When BaSi2 [P6/mmm] is calculated with PET-OMAD-S (machine-learned potential), the volume per atom is 24.4 Å³ per atom. In the lab, it shows a volume of 26.87 Å³/atom (diffraction). We ran SCAN on MnP-type PdSi [Pnma] and found that its calculated band-gap energy is 0.00 eV. Experiment gives it a band gap of 0 eV (B31, a metal, no gap). We ran PBEsol on Ni [Fm-3m] and found that its net magnetic moment μ is 0.65 μB/atom. Experiment gives it a saturation moment per atom of 0.616 μB. When CuHg2BSe4 [I-4] is calculated with mBEEF, the volume per atom is 22.5 Å³ per atom.